Se substituting for O (Se(O)) (site 1 of 5) in β-magnesium molybdate (substitution level 1/32) was studied in r2SCAN meta-GGA (remark: doubtful: the cell isn't fully relaxed), where its theoretical largest eigenvalue gap in the neighborhood of the Fermi level equals 3.185 eV and its theoretical occupied-unoccupied gap equals 3.185 eV. When MgMoO4 (C2/m) is measured, the optical gap is 4.97 eV (the energy at which the edge's Urbach tails converge, from 100 to 500 K, by optical absorption, on a single crystal).

Sn substituting for Al (Sn(Al)) in Al2ZrSc9 [P4/mmm] (substitution level 1/4) was studied in PET-MAD-S 1.6 (machine-learned potential), where its substitutional energy equals -0.99 eV.

Within DFT-LDA, vanadium monosulfide [P-6m2] is found to have a near-Fermi-level density of states (DOS, window half-width ≈ 0.2 eV) of 0.709 states/eV per atom and an average electron speed at the Fermi level of 3.651 10⁵ m/s.

Within rMS-RPBEl, Zr2NaAsTe2(11-20) [R-3m] (film 5.9 angstroms in thickness) (remark: doubtful: it includes the strain energy of another functional's geometry) is found to have a surface formation energy of 0.69 J m-2.

Ga2Fe3 [R-3m] was studied in OFR2, where its net magnetic moment μ equals 1.28 μB/atom.

orthorhombic platinum monogermanide(1 1 0) (film 9.4 angstroms in thickness) was studied in r2SCAN+SOC, where its theoretical band gap equals 0.00 eV. Experimentally, bulk PtGe (Pnma) has a band gap of 0 eV (a metal, no gap).

Ca3Ni2Sn4 [C2/m] was studied in r2SCAN meta-GGA, where its theoretical band gap equals 0.00 eV.

Within WC, Co4P4Te3Se [Pc] (remark: doubtful: it includes the strain energy of another functional's geometry) is found to have a formation energy referenced to the Pbca phases of CoPSe and CoPTe of 16.78 meV/atom.

Within HSE06 hybrid DFT, the (10-10) surface of Y2ScGa6 [P6/mmm] (19.0 Å film) is found to have a WF of 4.24 eV.

Y substituting for Sr (9-fold site) in Sr5Ag2Zn [Fmmm] (1 in 20) was studied in optB88-vdW, where its near-Fermi-level density of states (DOS, window half-width ≈ 0.4 eV) equals 0.861 states/eV per atom.

A neutral Se vacancy (V(Se)) in Y3SeS2 [P-3m1] (relative to the pure elements, supercell of 24 atoms) was studied in OFR2, where its formation energy equals 3.88 eV.

The (11-20) surface of In2Ga2N3As [R3m] (8.9 Å film) was studied in DFT (PBEsol), where its surface formation energy equals 0.79 J m-2.

A sheet of MoTlOI4 [C2] (2 layers) was studied in TASK (remark: not the ground state), where its largest local spin magnetic moment μ_spin equals 1.028 Bohr magnetons.

A neutral Te-on-Ti antisite defect (Te(Ti)) in a sheet of TiGeTe4 (relative to the pure elements, supercell of 36 atoms) was studied in r2SCAN meta-GGA, where its formation energy equals 3.74 eV.

Within HSE06 hybrid DFT, Si substituting for Ge (Si(Ge)) in Cu3LaGe2 [P63/mmc] (substitution level 1/12) is found to have a near-Fermi-level density of states (DOS, window half-width ≈ 0.4 eV) of 0.331 states/eV per atom.

Within HSE06 hybrid DFT, Se substituting for Te (Se(Te)) (site 1 of 3) in magnesium telluride [R3m] (substitution level 1/21) is found to have a substitutional energy of -0.64 eV.

I substituting for Br (next to 3 Mn) in a sheet of PbMn2Br6 (1 in 18) was studied in r2SCAN+rVV10, where its net spin magnetization integrated over the cell equals 30 Bohr magnetons and its largest local spin magnetic moment μ_spin equals 4.627 Bohr magnetons.

Within PET-OMAD-S (machine-learned potential), CuRu5WMo [Amm2] is found to have a volume of 13.6 Å³/atom.

GaInSe3 [C2/m] was studied in HSE06+D3(BJ), where its theoretical largest eigenvalue gap in the neighborhood of the Fermi level equals 1.468 eV and its theoretical occupied-unoccupied gap equals 1.468 eV.

Within PBEsol+DMFT, Cl substituting for O (Cl(O)) (3-fold site) in Ni5O8 [R-3m] (substitution level 1/16) is found to have a long-time d-shell moment in the paramagnet (maximum over sites) of 1.842 Bohr magnetons and a maximum short-time (τ = 0) d-shell moment of 1.893 Bohr magnetons.

Au substituting for Ge (Au(Ge)) in zinc metagermanate ilmenite (substitution level 1/8) was studied in SOGGA, where its net spin magnetization integrated over the cell equals 0.999 Bohr magnetons and its largest local spin magnetic moment μ_spin equals 0.361 Bohr magnetons.

Rh substituting for Cu (Rh(Cu)) in stannite ZnCu2SiTe4 (substitution level 1/10) was studied in r2SCAN+rVV10 (remark: doubtful), where its substitutional energy equals 1.25 eV.

Al5Cu4Rh(1 1 0) [P4/m] (film 13.9 angstroms in thickness) was studied in vdW-DF-C09, where its WF equals 4.09 eV.

Rb2MgSnTe4 [I-42m] was studied in SevenNet-l3i5 (machine-learned potential), where its elastic tensor component C44 equals 3.05 GPa, its max. Γ phonon freq. (computed cell) equals 208.9 cm-1, its Poisson's ratio (Voigt–Reuss–Hill average) equals 0.350, its aggregate compressional wave velocity VP equals 2.244 km s⁻¹, its transverse elastic wave velocity in the polycrystal equals 1.078 km s⁻¹ and its Debye characteristic temperature from elastic data equals 107.4 K.